Within r2SCAN+D3(BJ), V5Se2 (I4/mmm) (+3% shear strain between [100] and [001]) is found to have a density of states within about 0.2 eV of the Fermi level of 0.821 states/eV per atom, an energy relative to the unstrained cell of -0.147 meV/atom and a shear stress of 0.185 GPa. ordered Sn0.5Ge0.5Si2C2 (Cm) (-3.6% biaxial strain in the (010) plane) was studied in TASK, where its density of states within about 0.2 eV of the Fermi level equals 0.042 states/eV per atom. Within rSCAN, bcc cobalt is found to have a density of states within about 0.2 eV of the Fermi level of 0.977 states/eV per atom, a mean Fermi velocity of 4.804 10⁵ m/s, a spin polarisation near the Fermi level of -72.86 % and a largest spin moment on one atom of 1.959 μB. Experimentally, Co (Im-3m) has an ordered moment of 1.7 μB (film, for Co). Within r2SCAN, CrB3 (R-3m) (on the lattice of MoB3) (remark: doubtful: the average over energy may be far from the value at the Fermi level itself, and can even change the other way) is found to have a density of states within about 0.2 eV of the Fermi level of 0.435 states/eV per atom. Within r2SCAN, V3Ru3Ga2 (R3m) (remark: doubtful: the average over energy may be far from the value at the Fermi level itself, and can even change the other way) is found to have a density of states within about 0.2 eV of the Fermi level of 0.555 states/eV per atom. Within EV93, FeNi5 (P4/mmm) (+1% biaxial strain in the (001) plane) is found to have a density of states within about 0.2 eV of the Fermi level of 1.176 states/eV per atom, a spin polarisation near the Fermi level of -72.91 % and a largest spin moment on one atom of 2.679 μB. IrCo6Pt (P-6m2) was studied in HSE06, where its density of states within about 0.2 eV of the Fermi level equals 0.305 states/eV per atom, its spin polarisation near the Fermi level equals -37.29 % and its largest spin moment on one atom equals 2.202 μB. Within SOGGA, ordered BaSn0.5Ge0.5O3 (P4/mmm) (on the lattice of Ba2SnPbO6) is found to have a density of states within about 0.2 eV of the Fermi level of 0.294 states/eV per atom. Within PBEsol, CeLaCd3Pb3 (P-4m2) (-2.4% biaxial strain in the (100) plane) is found to have a density of states within about 0.2 eV of the Fermi level of 1.194 states/eV per atom, an energy relative to the unstrained cell of 9.706 meV/atom and a mean in-plane stress, positive in tension of -2.537 GPa. ZrTaNb (P3m1) (-3.6% biaxial strain in the (0001) plane) was studied in WC, where its density of states within about 0.2 eV of the Fermi level equals 1.254 states/eV per atom, its mean Fermi velocity equals 3.186 10⁵ m/s, its energy relative to the unstrained cell equals 32.13 meV/atom and its mean in-plane stress, positive in tension equals -7.427 GPa. Within LDA, CdSnS (P3m1) is found to have a density of states within about 0.2 eV of the Fermi level of 0.331 states/eV per atom and a mean Fermi velocity of 7.983 10⁵ m/s. Within r2SCAN, FeB-type titanium monosilicide (+3.6% shear strain between [001] and [100]) is found to have a density of states within about 0.2 eV of the Fermi level of 0.284 states/eV per atom, an energy relative to the unstrained cell of 6.176 meV/atom and a shear stress of 3.696 GPa.